WMoTe$_4$ (No. 187), 4.5 GPa / r2SCAN+rVV10 / average volume per atom 23.6 Å3/atom
CsBaI$_3$ (No. 221), constrained to the CsPbI$_3$ lattice / B3PW91 / calculated E$_g$^dir 4.997 eV
HfZr$_4$CN$_4$ (No. 44), shear strain of +2.25% between the [100] and [001] directions / PBEsol / ⟨d$_{NN}$⟩ 2.243 Å / shortest Hf–X distance (X in the first shell) 2.215 Å / maximum distance from Hf to its first-shell neighbors 2.282 Å
Ta$_2$RuCu (No. 99) / PBEsol / density of states within about 0.2 eV of the Fermi energy 0.486 states/eV per atom / average electron speed at the Fermi level 3.954 10⁵ m/s / intraband plasma frequency ω$_p$ (isotropic average) 3.956 eV / in-plane Drude plasma frequency 4.167 eV / bare c-axis plasma frequency ω$_p$,c 3.495 eV / direction-averaged ρλ 14.27 10⁻¹⁶ Ω m²
HfNbNO$_3$ (No. 4), (001) biaxial strain, ε = -0.5% / PBEsol / average volume per atom 10.9 Å3/atom
GaP (R-3m), -0.75% biaxial strain in the (0001) plane / GFN1-xTB (tight binding) / E$_{strained}$ − E$_{unstrained}$ 0.945 meV per atom / mean in-plane stress (negative in compression) -0.870 GPa
WMoTeSe$_3$ (No. 1), uniaxial strain ε = +2% along [001] / optB88-vdW / electron effective mass 0.72 m_e
CdCl$_2$, isolated sheet / PBEsol / VBM depth below vacuum 7.92 eV
Ba4TiSnO8 (C2/m) / rigid-ion Morse (force field) / isotropic shear modulus μ (Hill approximation) 46.92 GPa / VRH-averaged elastic modulus E 121.9 GPa / Poisson's ratio (Voigt–Reuss–Hill average) 0.299 / longitudinal wave velocity of the polycrystalline aggregate 5.091 km/s / isotropic aggregate V$_S$ 2.724 km/s / Debye temperature derived from elastic moduli 360.7 K
LiPtF6 (R-3), +1.5% biaxial strain in the (0001) plane, other dimensions held / PBE / calculated band gap 0.00 eV
SrTi$_2$ZrO$_6$ (No. 123), 16 GPa / PBEsol / calculated band gap 0.00 eV
Cu2SSe (P3m1) / WC / calculated band gap 0.00 eV
CuCl (No. 129) / r²SCAN (remark: doubtful: it includes the strain energy of another functional's geometry) / ΔE relative to the B1 phase -70.03 meV per atom
SiNiGe (P63/mmc) / PBEsol / average volume per atom 13.7 Å3/atom
Ti$_5$Ga$_4$ (No. 193), (0001) biaxial strain, ε = -1.6% / PBEsol / density of states within about 0.4 eV of the Fermi energy 1.036 states/eV per atom / E$_{strained}$ − E$_{unstrained}$ 7.409 meV per atom / mean in-plane stress (negative in compression) -4.987 GPa
In$_3$AlP$_2$As$_2$ (No. 8), +4.5% equibiaxial strain in (100), other strain components zero / PBEsol (remark: doubtful: the gap is so narrow that the bands may be crossed or inverted) / calculated E$_g$^dir 0.169 eV
BaSrSi4 (P-3m1) / PBE / calculated band gap 0.00 eV
Ga$_2$CS (No. 156), +3.6% equibiaxial strain in (10$\bar{1}$0), other strain components zero / PBEsol / E$_{strained}$ − E$_{unstrained}$ 24.09 meV per atom / mean in-plane stress (negative in compression) 6.104 GPa
Ta$_2$NbC$_3$ (No. 12) / PBE / density of states within about 0.4 eV of the Fermi energy 0.333 states/eV per atom
delta-Ni$_2$Al$_3$ / LDA (VWN) / density of states within about 0.2 eV of the Fermi energy 0.274 states/eV per atom
Sn$_3$Ge$_5$S$_4$Se$_4$, isolated sheet, isotropic in-plane strain of +1% / PBEsol / electron effective mass 0.18 m_e
InGaAsBi (No. 25), (100) biaxial strain, ε = +2.4% / PET-MAD-S 1.6 (machine-learned potential) / average volume per atom 30.9 Å3/atom
CsVSiO$_4$ (No. 173) / r²SCAN / maximum site-projected spin moment 1.810 Bohr magnetons
NaLuS$_2$ (No. 166) / PBEsol / unit-cell parameter a 3.852 Å / unit-cell edge length c 19.76 Å / D$_{calc}$ 5.142 g/cm^3 / ⟨d$_{NN}$⟩ 2.720 Å; vs experimental value: a = 3.887, c = 19.706 Å (293 K, diffraction)